CaMgO$_{2}$ in Pmmn
functional: r2SCAN
calculated VBM–CBM gap: 5.1 eV

NaSmS2 in R-3m
functional: HSE06
remark: 4f levels left out
calculated VBM–CBM gap: 3.1 eV

CoBe$_{2}$H$_{5}$ in I4
functional: HSE06
calculated VBM–CBM gap: 0.3 eV

rock salt AlN
functional: PBEsol
calculated VBM–CBM gap: 4.5 eV
measured: AlN (wurtzite, P63mc): band gap 6.02 eV (298 K)

LaBN$_{2}$ in P$\bar{1}$
functional: an optimally tuned hybrid with spin-orbit coupling
calculated VBM–CBM gap: 3.3 eV

Ir$_{2}$WO$_{6}$ in P4$_{2}$/mnm
functional: HSEsol
calculated VBM–CBM gap: 0.7 eV

LiCoPO4 in Cc
functional: HSE06
calculated VBM–CBM gap: 5.3 eV
measured: LiCoPO4 (Pnma): optical gap 4.6 eV (powder, main absorption edge in diffuse reflectance)

cubic perovskite CaTiO$_{3}$
functional: HSE06
calculated VBM–CBM gap: 3.4 eV
measured: CaTiO3 (Pnma): band gap 3.24 eV (powder, diffuse reflectance)